orthorhombic MgGeN2 (space group Pna21) by HSE06 -> theoretical smallest direct band-gap energy Eg,dir 4.14 eV, theoretical Eg^SOC 4.14 eV [measured: MgGeN2 (Pna21): band gap = 4.28 eV (film, optical transmittance)]
Ti2PoO6 (space group C2/m) by r2SCANh (remark: without LO-TO splitting) -> highest Γ-point phonon frequency 753 1/cm
magnesium indium boride Mg2InB2 (space group P63/mmc), spin-orbit: if heavy by r2SCAN -> r2SCAN resistivity of a square wire of width 8 nm at 300 K, including any spin-orbit correction 17.3 uOhm cm
Na4Eu(CN2)3 (space group Im-3m), (310) surface by r2SCAN (remark: may be polar) -> surface energy σ 0.65 J/m^2
ordered Ta0.5Nb0.5Ni3 (space group P4/mmm) by r2SCAN -> r2SCAN full-QHA average linear CTE at 300 K 9.4 ppm/°C, percentage of the positive CTE contribution offset by negative-Grüneisen modes at 300 K (r2SCAN) 0.00 %
CuNb2O6 (space group Pbcn) by r2SCAN+U -> theoretical Eg 2.33 eV [measured: CuNb2O6 (phase not stated): band gap = 1.9 eV (powder, p-type, solution combustion synthesis, calcined at 600 C)]
CsTe2O6 (space group R-3m) by DD-r2SCANH with spin-orbit coupling -> theoretical Eg 1.92 eV [measured: band gap = 1.36 eV (powder, diffuse reflectance)]
6H-gallium mononitride, temperature: 300 by r2SCAN -> phonon thermal conductivity along the c axis at 300 K from r2SCAN Boltzmann transport calculations 128.84 W/mK, increase in κL from natural abundance to isotopically pure at 300 K in r2SCAN 36.7 % [measured: GaN (wurtzite, P63mc): thermal conductivity = 225 W/(m K) (along c, low defect density, natural isotopes)]
W4MoReO16F2 (space group C2/m) by r2SCAN -> net magnetic moment μ 0.00 μB/atom
Ba3Be4Si4B4O21 (space group Pc) by r2SCAN (remark: without LO-TO splitting) -> highest Γ-point phonon frequency 1210 1/cm
vanadium(II) selenide (space group P63/mmc) by r2SCAN -> V/N 18.4 Å^3/atom [measured: volume = 16.59 Å³/atom (diffraction)]
Sc3TeSe (space group P63mc) by r2SCAN (remark: the magnetic order is undecided) -> net magnetic moment μ 0.00 μB/atom